Within GFN1-xTB (tight binding), beta-silver monoiodide is found to have an elastic constant C33 of 62.22 GPa, an elastic constant C44 of 7.94 GPa, a polycrystalline Poisson's ratio ν (Hill average) of 0.395, a polycrystalline longitudinal elastic wave velocity vl of 3.164 km/s, a transverse sound velocity vt of the polycrystalline aggregate of 1.317 km/s and a ΘD (elastic) of 134.3 K. As measured, it has a C33 of 35.4 GPa (wurtzite, 298 K), a C44 of 3.73 GPa (295 K), a Poisson's ratio of 0.413 (wurtzite, 298 K, Hill average of measured single-crystal constants, ultrasonic pulse) and a Debye temperature of 116 K (β, single crystal). As measured, AgI (B3, F-43m) has a longitudinal speed of sound of 2.28 km/s (polycrystal). As measured, AgI (phase not stated) has a transverse speed of sound of 0.88 km/s (298 K).
Within GGA-PBE, rhombohedral NaScPBr (R3m, rhombohedral) is found to have an elastic constant C33 of 52.18 GPa, an elastic constant C44 of 13.53 GPa, a polycrystalline Poisson's ratio ν (Hill average) of 0.270, a polycrystalline longitudinal elastic wave velocity vl of 4.429 km/s, a transverse sound velocity vt of the polycrystalline aggregate of 2.487 km/s and a ΘD (elastic) of 286.3 K.
hexagonal ReSSe (P6_3mc, hexagonal) was studied in PBE+D3(BJ), where its elastic constant C33 equals 65.63 GPa and its elastic constant C44 equals 19.83 GPa.
trigonal elemental sulfur (P3_121, trigonal) was studied in PBE+D3, where its elastic constant C33 equals 115.4 GPa, its elastic constant C44 equals 6.65 GPa and its polycrystalline Poisson's ratio ν (Hill average) equals 0.266. Measurements on S (amorphous, glassy) find a Poisson's ratio of 0.379 (273 K).
trigonal B2AsSb (P3m1, trigonal) was studied in WC, where its elastic constant C33 equals 299.8 GPa, its elastic constant C44 equals 81.45 GPa, its polycrystalline Poisson's ratio ν (Hill average) equals 0.158, its Vickers hardness HV from an empirical formula equals 14.94 GPa, its polycrystalline longitudinal elastic wave velocity vl equals 6.576 km/s and its transverse sound velocity vt of the polycrystalline aggregate equals 4.193 km/s.
Mg2STe (R3m) was studied in GGA-PBEsol, where its elastic constant C33 equals 75.82 GPa, its elastic constant C44 equals 11.43 GPa, its polycrystalline Poisson's ratio ν (Hill average) equals 0.353, its polycrystalline longitudinal elastic wave velocity vl equals 4.489 km/s, its transverse sound velocity vt of the polycrystalline aggregate equals 2.141 km/s and its ΘD (elastic) equals 237.4 K.
wurtzite gallium(III) antimonide (P6_3mc, hexagonal) was studied in r2SCAN+D3(BJ), where its elastic constant C33 equals 126.8 GPa, its elastic constant C44 equals 28.59 GPa, its polycrystalline Poisson's ratio ν (Hill average) equals 0.250, its Vickers hardness HV from an empirical formula equals 5.137 GPa, its polycrystalline longitudinal elastic wave velocity vl equals 4.266 km/s and its transverse sound velocity vt of the polycrystalline aggregate equals 2.463 km/s. Measurements on GaSb (F-43m) find a microindentation hardness of 4.48 GPa, a longitudinal speed of sound of 4.3 km/s and a transverse speed of sound of 2.52 km/s. Measurements on GaSb (sphalerite, F-43m) find a Poisson's ratio of 0.3.
Within LDA, tetragonal Cd3S2Se (I-4m2, tetragonal) is found to have an elastic constant C33 of 74.27 GPa, an elastic constant C44 of 25.34 GPa, a polycrystalline Poisson's ratio ν (Hill average) of 0.369, a polycrystalline longitudinal elastic wave velocity vl of 4.030 km/s, a transverse sound velocity vt of the polycrystalline aggregate of 1.834 km/s and a ΘD (elastic) of 209.3 K.
Within GGA-PBEsol, rhombohedral LiAu3O2 (R-3m, rhombohedral) is found to have an elastic constant C33 of 101.5 GPa, an elastic constant C44 of 8.09 GPa, a polycrystalline Poisson's ratio ν (Hill average) of 0.452, a polycrystalline longitudinal elastic wave velocity vl of 3.104 km/s, a transverse sound velocity vt of the polycrystalline aggregate of 0.922 km/s and a ΘD (elastic) of 124.7 K.
tetragonal InNaO (P4/mmm, tetragonal) was studied in GGA-PBEsol, where its elastic constant C33 equals 234.1 GPa, its elastic constant C44 equals 37.57 GPa, its polycrystalline Poisson's ratio ν (Hill average) equals 0.209, its polycrystalline longitudinal elastic wave velocity vl equals 4.482 km/s, its transverse sound velocity vt of the polycrystalline aggregate equals 2.718 km/s and its ΘD (elastic) equals 350.6 K.
tetragonal PbSi2N4 (I-42d, tetragonal) was studied in GFN1-xTB (tight binding), where its elastic constant C33 equals 196.4 GPa, its elastic constant C44 equals 79.53 GPa, its polycrystalline Poisson's ratio ν (Hill average) equals 0.294, its polycrystalline longitudinal elastic wave velocity vl equals 6.053 km/s, its transverse sound velocity vt of the polycrystalline aggregate equals 3.270 km/s and its ΘD (elastic) equals 467.8 K.
wurtzite GaAs (P63mc) was studied in SCAN, where its elastic constant C33 equals 167.7 GPa and its elastic constant C44 equals 38.23 GPa.
Within GGA-PBEsol, tetragonal niobium(III) nitride (I4_1md, tetragonal) is found to have an elastic constant C33 of 653.9 GPa, an elastic constant C44 of 227.1 GPa, a polycrystalline Poisson's ratio ν (Hill average) of 0.204, a polycrystalline longitudinal elastic wave velocity vl of 8.980 km/s, a transverse sound velocity vt of the polycrystalline aggregate of 5.475 km/s and a ΘD (elastic) of 818.2 K. When NbN (hexagonal epsilon-NbN, P63/mmc) is measured, the Poisson's ratio is 0.272 (ceramic, 300 K, ultrasonic interferometry), the longitudinal speed of sound is 8.77 km/s (ceramic, 300 K, ultrasonic interferometry) and the transverse speed of sound is 4.91 km/s (ceramic, 300 K, ultrasonic interferometry). When NbN (phase not stated) is measured, the Debye temperature is 309 K.
tetragonal AlBAs2 (P-4m2, tetragonal) was studied in GGA-PBE, where its elastic constant C33 equals 178.7 GPa, its elastic constant C44 equals 72.27 GPa, its polycrystalline Poisson's ratio ν (Hill average) equals 0.220, its Vickers hardness HV from an empirical formula equals 9.251 GPa, its polycrystalline longitudinal elastic wave velocity vl equals 6.371 km/s and its transverse sound velocity vt of the polycrystalline aggregate equals 3.818 km/s.
rhombohedral ScInN2 (R-3m, rhombohedral) was studied in GGA-PBE, where its elastic constant C33 equals 332.1 GPa, its elastic constant C44 equals 76.47 GPa, its polycrystalline Poisson's ratio ν (Hill average) equals 0.258, its polycrystalline longitudinal elastic wave velocity vl equals 6.978 km/s, its transverse sound velocity vt of the polycrystalline aggregate equals 3.983 km/s and its ΘD (elastic) equals 569.8 K.
Within PBEsol+U, tetragonal Ba2TiZrO6 (P4/mmm, tetragonal) (lattice fixed to that of Ba2HfZrO6) is found to have an elastic constant C33 of 229.0 GPa, an elastic constant C44 of 91.35 GPa, a polycrystalline Poisson's ratio ν (Hill average) of 0.215, a polycrystalline longitudinal elastic wave velocity vl of 6.474 km/s, a transverse sound velocity vt of the polycrystalline aggregate of 3.899 km/s and a ΘD (elastic) of 526.5 K.
rhombohedral Li2CdSnPb2 (R3m, rhombohedral) was studied in GGA-PBE, where its elastic constant C33 equals 53.42 GPa, its elastic constant C44 equals 6.79 GPa, its polycrystalline Poisson's ratio ν (Hill average) equals 0.389, its polycrystalline longitudinal elastic wave velocity vl equals 2.414 km/s, its transverse sound velocity vt of the polycrystalline aggregate equals 1.029 km/s and its ΘD (elastic) equals 117.6 K.
Hf3AlC2 MAX phase was studied in r²SCAN, where its elastic constant C33 equals 301.0 GPa, its elastic constant C44 equals 125.4 GPa, its polycrystalline Poisson's ratio ν (Hill average) equals 0.185, its polycrystalline longitudinal elastic wave velocity vl equals 5.639 km/s, its transverse sound velocity vt of the polycrystalline aggregate equals 3.506 km/s and its ΘD (elastic) equals 464.1 K.
Within GGA-PBEsol, rhombohedral BaSrF4 (R-3m, rhombohedral) is found to have an elastic constant C33 of 107.8 GPa, an elastic constant C44 of 30.66 GPa, a polycrystalline Poisson's ratio ν (Hill average) of 0.314, a polycrystalline longitudinal elastic wave velocity vl of 4.729 km/s, a transverse sound velocity vt of the polycrystalline aggregate of 2.464 km/s and a ΘD (elastic) of 315.6 K.
Within GGA-PBE, hexagonal niobium monoarsenide (P-6m2, hexagonal) is found to have an elastic constant C33 of 327.8 GPa and an elastic constant C44 of 165.4 GPa.
trigonal Zn2SSe (P3m1, trigonal) was studied in GGA-PBEsol, where its elastic constant C33 equals 133.0 GPa and its elastic constant C44 equals 26.64 GPa.
trigonal lanthanum lutetium oxide (P-3m1, trigonal) was studied in GGA-PBEsol, where its elastic constant C33 equals 151.9 GPa, its elastic constant C44 equals 80.84 GPa, its polycrystalline Poisson's ratio ν (Hill average) equals 0.377, its polycrystalline longitudinal elastic wave velocity vl equals 4.761 km/s, its transverse sound velocity vt of the polycrystalline aggregate equals 2.113 km/s and its ΘD (elastic) equals 294.5 K.
Within GGA-PBEsol, trigonal PtCuAl (P3m1, trigonal) is found to have an elastic constant C33 of 309.9 GPa, an elastic constant C44 of 61.12 GPa, a Drude ħω_p (rms average over x, y and z) of 6.989 eV, a Drude ħω_p (ab-plane component) of 6.611 eV, an unscreened plasma frequency along c of 7.689 eV and a direction-averaged ρλ of 8.159 10⁻¹⁶ Ω m².
Within GGA-PBEsol, rutile-type zirconium(IV) oxide is found to have an elastic constant C33 of 459.4 GPa, an elastic constant C44 of 94.14 GPa and a polycrystalline Poisson's ratio ν (Hill average) of 0.304. In the lab, ZrO2 (phase not stated) shows a Poisson's ratio of 0.3 (ceramic).
Within GGA-PBEsol, chalcopyrite MgSiN2 (I-42d) is found to have an elastic constant C33 of 195.1 GPa, an elastic constant C44 of 169.3 GPa, a polycrystalline Poisson's ratio ν (Hill average) of 0.273, a polycrystalline longitudinal elastic wave velocity vl of 9.914 km/s, a transverse sound velocity vt of the polycrystalline aggregate of 5.541 km/s and a ΘD (elastic) of 835.7 K. In the lab, MgSiN2 (Pna21) shows a Poisson's ratio of 0.246 (powder), a longitudinal speed of sound of 10.33 km/s (polycrystal), a transverse speed of sound of 5.99 km/s (polycrystal) and a Debye temperature of 900 K (polycrystal, from elastic constants).
tetragonal K6BiAs (P4/mmm, tetragonal) was studied in LDA, where its elastic constant C33 equals 22.76 GPa, its elastic constant C44 equals 18.11 GPa, its polycrystalline Poisson's ratio ν (Hill average) equals 0.275, its polycrystalline longitudinal elastic wave velocity vl equals 3.090 km/s, its transverse sound velocity vt of the polycrystalline aggregate equals 1.722 km/s and its ΘD (elastic) equals 178.1 K.
Within LDA, YScAs2 (P4/mmm) is found to have an elastic constant C33 of 221.7 GPa and an elastic constant C44 of 41.29 GPa.
tetragonal HfZrSe4 (I-4m2, tetragonal) was studied in r²SCAN, where its elastic constant C33 equals 39.25 GPa, its elastic constant C44 equals 21.77 GPa, its polycrystalline Poisson's ratio ν (Hill average) equals 0.231, its polycrystalline longitudinal elastic wave velocity vl equals 3.812 km/s, its transverse sound velocity vt of the polycrystalline aggregate equals 2.256 km/s and its ΘD (elastic) equals 248.6 K.
Within r2SCAN+D3(BJ), InBN2 (P-4m2) is found to have an elastic constant C33 of 448.7 GPa, an elastic constant C44 of 116.8 GPa, a polycrystalline Poisson's ratio ν (Hill average) of 0.281, a polycrystalline longitudinal elastic wave velocity vl of 7.696 km/s, a transverse sound velocity vt of the polycrystalline aggregate of 4.244 km/s and a ΘD (elastic) of 654.8 K.
Within LDA, BN (P-6m2) is found to have an elastic constant C33 of 36.34 GPa and an elastic constant C44 of 7.23 GPa.
Within PBE+D3(BJ), trigonal PtMoSe2Te2 (P3m1, trigonal) is found to have an elastic constant C33 of 58.39 GPa, an elastic constant C44 of 21.75 GPa and a polycrystalline Poisson's ratio ν (Hill average) of 0.255.
SiSn (P-6m2) was studied in r²SCAN, where its elastic constant C33 equals 148.2 GPa, its elastic constant C44 equals 31.40 GPa, its polycrystalline Poisson's ratio ν (Hill average) equals 0.231, its Vickers hardness HV from an empirical formula equals 6.251 GPa, its polycrystalline longitudinal elastic wave velocity vl equals 5.136 km/s and its transverse sound velocity vt of the polycrystalline aggregate equals 3.037 km/s.